Simulation summary

| Crystal | Space group | System | Theory | Remark | Result | expt. |
|---|---|---|---|---|---|---|
| β-GaSe | P63/mmc | +1% uniaxial strain along [0001] | r²SCAN+D3(BJ) | - | calculated band-gap energy 1.52 eV | unstrained GaSe (P63/mmc): band gap = 2.0 eV |
| GaAl2N2As | P3m1, no. 156 | (10-10) in-plane biaxial strain of +1.5% | HSE06 | - | calculated band-gap energy 0.00 eV | - |
| beta-FeSi2 | - | pressure: 2 GPa | HSE06 | doubtful: two programs disagree under PBEsol | me* 2.73 m0 | - |
| BaCaCdSb2 | Cmc21 | - | PBEsol | - | formation energy per atom -0.90 eV per atom | - |
| HfTiGe2O8 | I-4, no. 82 | (001) in-plane biaxial strain of +1.6% | r2SCAN | - | median energy of optical excitations 7.680 eV; elastic strain energy 7.558 meV/atom; mean in-plane stress σ∥ (positive = tensile) 7.864 GPa | - |
| Y2BiO2 | I4/mmm, no. 139 | - | MACE-MPA-0 (machine-learned potential) | - | second-order elastic constant C44 16.71 GPa; Hill-averaged Poisson ratio 0.325; longitudinal wave velocity of the polycrystalline aggregate 3.894 km s⁻¹; isotropic aggregate VS 1.982 km s⁻¹; elastic Debye temperature θD 241.4 K | Debye temperature = 256 K (polycrystal, calorimetric, nominal x = 1.6 sample, low-temperature fit, specific heat) |
| ZnN6 | C2, no. 5 | -3% biaxial strain in (001), no Poisson relaxation | r2SCAN | - | mh* (harmonic average over directions) 1.538 m0; elastic strain energy 6.565 meV/atom; mean in-plane stress σ∥ (positive = tensile) -2.033 GPa | - |
| Ta4CrFe3 | I4/mmm, no. 139 | I4/mmm ordering, 50% unlike pairs | PBEsol | - | mean atomic volume 13.9 A^3/atom | - |
| BaSrRhGe | R3m | - | PBEsol | - | formation energy per atom -0.51 eV per atom | - |
| C7H6N4S3 | P-1, no. 2 | - | HSE06+D3 | - | mean atomic volume 12.5 A^3/atom | volume = 12.04 Å³/atom (100 K, diffraction) |
| OsAsP | P2/m, no. 10 | - | HSE06 | - | density ρ 10.47 g/cm³; average distance from each atom to its closest neighbor 2.370 Å; lattice parameter along the a axis 5.245 Å; b-axis lattice constant 2.964 Å; c lattice constant 6.048 Å; lattice angle β of the conventional cell 91.78 degrees | - |
| CuCo2Ni | I-4m2, no. 119 | - | LDA | - | compression modulus 242 GPa | - |
| CaAsP2 | P-1, no. 2 | - | PBEsol | doubtful: it relaxed to a cell whose proportions differ from the given one's by over 8% | lowest Γ-point phonon frequency excluding acoustic modes (imaginary reported as negative) 68.27 cm^-1; average ε∞ 14.91; direction-averaged n(0) 3.861 | - |
| Mn5In | Cmmm, no. 65 | uniaxial strain ε = -2% along [010] | PBEsol+DMFT | - | long-time d-shell moment in the paramagnet (maximum over sites) 3.192 Bohr magnetons; maximum instantaneous local moment of a d shell 3.420 Bohr magnetons | - |
| TaNb3Ni2Si4 | Cm | - | PBEsol | - | density of states within about 0.2 eV of the Fermi energy 0.270 states/eV per atom | - |
| Cs2MoBr5I | I4mm | - | PBEsol | - | lattice parameter along the a axis 7.675 Å; c lattice constant 10.54 Å; density ρ 4.750 g/cm³; average distance from each atom to its closest neighbor 2.833 Å; shortest Cs–neighbor distance in the first coordination shell 3.781 Å; maximum first-shell bond length around cesium 3.839 Å | - |
| Nb2IrCo | R-3m, no. 166 | - | PBEsol | doubtful | density of states within about 0.4 eV of the Fermi energy 1.466 states/eV per atom | - |
| KNbO3 | Pm-3m, no. 221 | pressure: 12 GPa | HSE06 | - | lattice parameter along the a axis 3.912 Å; density ρ 4.994 g/cm³; average distance from each atom to its closest neighbor 2.118 Å; shortest K–neighbor distance in the first coordination shell 2.766 Å; maximum first-shell bond length around potassium 2.766 Å; volume strain εV -5.154 % | KNbO3 (cubic perovskite, Pm-3m) at ambient pressure: density = 4.634 g/cm³ (calculated from crystal structure); KNbO3 (perovskite, Pm-3m) at ambient pressure: a = 4.015 Å (298 K, indexed as cubic) |
| InSiO3 | P-31m, no. 162 | - | WC | - | calculated band-gap energy 1.80 eV | - |
| AgCu4PtSn2 | Pmm2 | on the lattice of AgCu4NiSn2 | r2SCAN | - | density of states within about 0.2 eV of the Fermi energy 0.285 states/eV per atom | - |
| YCo2Ge2 | I4/mmm, no. 139 | - | vdW-DF-cx | - | formation energy per atom -0.67 eV per atom | - |
| NiO2 | I41/amd, no. 141 | - | LDA | - | mean atomic volume 9.6 A^3/atom | - |
| Rb2TlLuCl6 | P4/mmm, no. 123 | - | PET-OMat-S (machine-learned potential) | - | formation energy per atom -1.95 eV per atom | - |
| Ti2Pt3Ni3 | Pmmm | -0.5% uniaxial strain along [010] | r2SCAN | - | mean atomic volume 13.3 A^3/atom | - |